DFT results

B1 SrSe(110) slab, d_slab = 6.6 Å by PBE0@PBE => ionization potential 4.8 eV
PbSnSTe (space group R3m) by GGA-PBE (remark: doubtful: the gap is so narrow that the bands may be inverted) => hole mass (harmonic mean over directions) 0.174 m_e
ScAlN2 (space group C2/m), (010) surface, 7.6 Å film by revPBE => electron affinity 2.7 eV
BiSbIBr5, 2D slab by GGA-PBE (remark: doubtful: the cell and its end members may not have kept one structure) => energy of mixing from BiSbI6 and BiSbBr6 as such sheets 1.152 meV/atom
epsilon-MoO3 by vdW-DF-C09 (remark: doubtful) => electron effective mass 0.94 m_e
NbTiS4 (space group P-6m2), neutral point defect Nb_{Ti}, 24-atom supercell by PBE+D3(BJ) (remark: doubtful) => density of states within about 0.4 eV of the Fermi level 0.636 states/eV per atom
LaY3O6 (space group P3m1), (11-20) surface, 3.7 Å film by GGA-PBEsol => electron affinity 1.6 eV
Zn2SSe (space group R3m), Bi substituting for S (site 2 of 2), 1 in 8 by PET-OMat-S+D3(BJ) (machine-learned potential) => substitution energy 3.6 eV
BiIn2SbTe6, neutral point defect In_{Te} (next to 2 Bi and 1 In) in a sheet, 20-atom supercell by GGA-PBE => height between the outermost atoms 8.270 Å, mean outward shift of the defect site's first shell of neighbours 0.068 Å, largest shift of a host atom 0.535 Å
TiBiFe2O6 (space group R3) by r²SCAN (remark: not the ground state; doubtful: it includes the strain energy of another functional's geometry) => formation energy -2.0 eV/atom
CsAgF3 perovskite (space group I4/mcm), Cl substituting for F (6-fold site), 16.7% Cl by SCAN => density of states within about 0.4 eV of the Fermi level 0.158 states/eV per atom
HfZrSe2Te2 (space group Pm), 2D slab, 2L by PBE+D3(BJ) (remark: doubtful) => work function 4.9 eV
SrAuAs (space group P6_3/mmc) by MACE-MPA-0 (machine-learned potential) => volume 25 Å³/atom
tetragonal YOF(100) slab, d_slab = 9.5 Å by GGA-PBEsol => electron affinity 1.2 eV
HfPtSi2 (space group Pmn2_1), point defect As_{Si} (next to 3 Hf, 4 Pt and 3 Si), 1 of 16 replaced by GGA-PBEsol => substitution energy 0.9 eV
rock-salt LiBr by PET-MAD-S 1.6 (machine-learned potential) => longitudinal speed of sound in a polycrystal 3.861 km/s, transverse speed of sound in a polycrystal 2.301 km/s, elastic Debye temperature 277.3 K [measured: longitudinal speed of sound 3.622 km/s (NaCl structure, polycrystal, derived from elastic constants and density, VRH average), transverse speed of sound 2.072 km/s (isotropic speed), Debye temperature 250.6 K (rock salt, 295 K, from elastic constants, Hill average of room-temperature elastic constants)]
GaAl5As4Sb2 (space group P1), neutral point defect Ga_{Sb} (next to 3 Al and 1 Ga), 24-atom supercell, referenced to the pure elements by PET-OMAD-S (machine-learned potential) => formation energy 1.7 eV
rutile VO2(100) slab (space group P4_2/mnm), d_slab = 11.3 Å by GGA-PBEsol => surface energy 0.7 J/m2
Ge-IV(110) slab, slab thickness 9.8 Å, H-passivated by BLYP (remark: doubtful) => work function 4.1 eV
GaAlSb2 (space group Cm) by r²SCAN (remark: doubtful: the cells may differ in a second way, such as a distortion that only some of them made, so their differences needn't come from the stated change) => lattice constant a 5.973 Å, lattice constant b 5.661 Å, lattice constant c 5.929 Å, density 6.146 g/cm³, mean distance to the nearest neighbour 2.839 Å, mean distance from Al to its 5 nearest neighbours 2.894 Å
Na2CdPb (space group F-43m), Bi substituting for Cd, 1 in 8 by SCAN => density of states within about 0.4 eV of the Fermi level 0.216 states/eV per atom
GeCSi6 (space group Cm), (010) surface, 9.1 Å film by r²SCAN => ionization potential 5.0 eV
Hf5C2N3 (space group C2/m) by GGA-PBEsol => lattice constant a 10.66 Å, lattice constant b 3.216 Å, lattice constant c 7.875 Å, β of the conventional cell 119.6 °
InGa2SbAs2 (space group P3m1), (11-20) surface, 6.4 Å film by GGA-PBE => ionization potential 4.9 eV
α-SnO, 2D slab, 1-layer-thick film by vdW-DF-cx => ionization potential 5.2 eV [measured: SnO (P4/nmm): ionisation energy 4.65 eV (film, p-type, measured in air, photoelectron spectroscopy in air)]
GeSi4C (space group P3m1), neutral point defect V_{Si} (site 4 of 4), 24-atom supercell, referenced to the pure elements by r²SCAN+rVV10 (remark: doubtful: it includes the strain energy of another functional's geometry) => formation energy 1.8 eV
Cr2I2ClBr3, 2D slab by MS2 (remark: doubtful: the cell and its end members may not have kept one structure) => energy of mixing from Cr2Cl3Br3 and Cr2I3Br3 as such sheets 0.788 meV/atom
Rb2PdC2 (space group P-3m1) by DFT-LDA => computed band gap 1.5 eV [measured: optical gap 2.77 eV (at the absorption edge's inflection point, at an unstated temperature, by diffuse reflectance, on a powder)]
MoReS2Te2 (space group Imm2), point defect W_{Mo}, 1 of 4 replaced by r²SCAN+D3(BJ)-ATM (remark: doubtful: it includes the strain energy of another functional's geometry) => substitution energy 0.5 eV
ZrSe2, point defect P_{Se} in a sheet, with 12.5% phosphorus by GGA-PBEsol => work function 5.9 eV
scheelite-type ZrGeO4(001) slab, d_slab = 5.3 Å by PBE+rVV10L => ionization potential 7.4 eV
Ta5NbN3 (space group Cm), point defect P_{N} (site 2 of 2), 1 of 9 replaced by r²SCAN => density of states within about 0.4 eV of the Fermi level 0.389 states/eV per atom